Calculated properties

Within HSE06, CuHgSI (Pna21) is found to have a calculated widest gap near the Fermi level of 1.751 eV and a calculated gap between filled and empty levels of 1.751 eV.

Within r2SCAN0, a Mo-on-Ta substitution (site 2 of 2) in SrTa<sub>4</sub>O<sub>11</sub> (strontium tantalum oxide) (P6<sub>3</sub>22) (1 in 8) is found to have a calculated widest gap near the Fermi level of 3.546 eV, a calculated gap between filled and empty levels of 3.546 eV, a net spin moment of the cell of 1 μB and a largest spin moment on one atom of 0.622 μB.

Cd<sub>6</sub>Hg<sub>2</sub>PS<sub>7</sub> (Imm2) (far pair) was studied in HSE06, where its calculated widest gap near the Fermi level equals 1.230 eV and its calculated gap between filled and empty levels equals 0.000 eV.

CuAlSSe (I212121) was studied in r2SCAN, where its calculated widest gap near the Fermi level equals 1.821 eV and its calculated gap between filled and empty levels equals 1.821 eV.

Se substituting for O in delafossite AgAlO2 (R-3m) (1 in 26) was studied in PBE0 (remark: doubtful: the cell isn't fully relaxed), where its calculated widest gap near the Fermi level equals 3.333 eV and its calculated gap between filled and empty levels equals 3.333 eV. In the lab, undoped AgAlO2 (3-layer polytype, R-3m) shows a band gap of 3.2 eV (powder, diffuse reflectance).

Within r2SCAN, VTaO<sub>4</sub> (vanadium tantalum oxide) (P2/c) is found to have a calculated widest gap near the Fermi level of 1.818 eV and a calculated gap between filled and empty levels of 0.354 eV.

Within evGW@r2SCAN, cubic double perovskite Sr<sub>2</sub>AlTaO<sub>6</sub> is found to have a calculated widest gap near the Fermi level of 6.134 eV and a calculated gap between filled and empty levels of 6.134 eV.

K2BaThS4 (P2/m) was studied in HSE06, where its calculated widest gap near the Fermi level equals 3.217 eV and its calculated gap between filled and empty levels equals 3.217 eV.

A S-on-P substitution in AlP (aluminum phosphide) (P4<sub>2</sub>/mnm) (1 in 32) was studied in HSE06, where its calculated widest gap near the Fermi level equals 2.401 eV and its calculated gap between filled and empty levels equals 0.000 eV. In experiments on undoped AlP (F-43m), the band gap is 2.5 eV (0 K).

Si substituting for Sb in Ca3SbBr3 (Pm-3m) (1 in 4) was studied in HSE06, where its calculated widest gap near the Fermi level equals 2.036 eV and its calculated gap between filled and empty levels equals 0.000 eV.

Within HSE06, CuAlTe<sub>2</sub> (copper aluminum telluride) (I-42d) is found to have a calculated widest gap near the Fermi level of 2.235 eV and a calculated gap between filled and empty levels of 2.235 eV. In the lab, it shows a band gap of 2.06 eV.

Ga<sub>3</sub>Al<sub>5</sub>N<sub>4</sub>P<sub>4</sub> (Pm) was studied in HSE06 (remark: doubtful), where its calculated widest gap near the Fermi level equals 0.561 eV.